{"formula": "Ta2MnSe4", "sg": "P-1", "case": "W substituting for Mn, 1 in 4", "xc": "r2SCAN meta-GGA", "density of electronic states g(E) within roughly 0.4 eV on either side of the Fermi level [states/eV per atom]": 0.302, "spin polarisation in the vicinity of the Fermi level [%]": -3.88, "net spin magnetization integrated over the cell [μ_B]": 2.777, "largest single-site spin moment (m_max) [μ_B]": 4.346}
{"formula": "RuRh2Pd(110) surface", "sg": "#123", "case": "film 7.6 angstroms in thickness", "xc": "DFT (PBEsol)", "calculated band gap E_g [eV]": 0.00}
{"formula": "Sc2HfIr3(110) surface", "sg": "#123", "case": "film 8.8 angstroms in thickness", "xc": "r2SCAN meta-GGA", "surface energy σ [J m⁻²]": 2.00}
{"formula": "Cs2Tl3IBr4", "sg": "#8", "xc": "DFT (PBEsol)", "remark": "doubtful", "hole eff. mass (directional harmonic avg.) [mₑ]": 1.002}
{"formula": "SrCuO6I(11-20) surface", "sg": "#149", "case": "film 10.3 angstroms in thickness", "xc": "DFT (PBEsol)", "remark": "doubtful", "E_vac − E_F [eV]": 6.26}
{"formula": "CrPtNi3", "sg": "C2/m", "case": "(100) surface, 12.7 Å film", "xc": "r2SCAN+rVV10", "calculated band gap E_g [eV]": 0.00}
{"formula": "In2Ga3P3S3", "sg": "#6", "case": "neutral S_i, 33-atom host supercell", "xc": "r2SCAN meta-GGA", "largest host-atom relaxation distance [Å]": 1.346}
{"formula": "Hf4C3N(110) surface", "sg": "#123", "case": "film 11.4 angstroms in thickness", "xc": "r2SCAN meta-GGA", "mean nearest-neighbour (NN) spacing [Å]": 2.235, "distance between the top and bottom atomic planes of the slab [Å]": 9.275, "shortest interatomic distance [Å]": 2.138}
{"formula": "LaY2InO", "sg": "P4/mmm", "xc": "DFT (PBEsol)", "density of electronic states g(E) within roughly 0.4 eV on either side of the Fermi level [states/eV per atom]": 0.648}
{"formula": "ordered Ta1.5Nb0.5SnO6", "sg": "#1", "xc": "PBEsol0+SOC", "calculated band gap E_g [eV]": 3.46}
{"formula": "HfZrNb2N4", "sg": "P-1", "case": "S substituting for N (next to 1 Hf, 3 Nb and 2 Zr), 1 in 16", "xc": "HSE06 hybrid DFT", "density of electronic states g(E) within roughly 0.4 eV on either side of the Fermi level [states/eV per atom]": 0.172}
{"formula": "brookite titanium dioxide", "sg": "#61", "experimental value": "volume = 10.72 Å³/atom (diffraction)", "xc": "DFT (PBEsol)", "atomic volume [Å^3/atom]": 10.7}
{"formula": "Re3P4", "sg": "#2", "case": "neutral V_P (next to 1 P and 4 Re), 35-atom host supercell", "xc": "r2SCAN meta-GGA", "density of electronic states g(E) within roughly 0.4 eV on either side of the Fermi level [states/eV per atom]": 0.400}
{"formula": "MgMnIn4S8", "sg": "#160", "case": "Sn_In (4-fold site), site fraction 1/8", "xc": "MS0", "remark": "not the ground state", "density of electronic states g(E) within roughly 0.4 eV on either side of the Fermi level [states/eV per atom]": 0.089, "spin polarisation in the vicinity of the Fermi level [%]": 49.01, "net spin magnetization integrated over the cell [μ_B]": 9.011, "largest single-site spin moment (m_max) [μ_B]": 4.403}
{"formula": "coloradoite (mercury telluride)", "case": "Fe_Hg, site fraction 1/16", "xc": "DFT-LDA", "remark": "doubtful: it includes the strain energy of another functional's geometry", "substitution energy [eV]": 1.45}
{"formula": "Sr2BiF2(101) surface", "sg": "#139", "case": "film 3.9 angstroms in thickness", "xc": "r2SCAN meta-GGA", "mean nearest-neighbour (NN) spacing [Å]": 2.571, "distance between the top and bottom atomic planes of the slab [Å]": 2.176, "shortest interatomic distance [Å]": 2.387}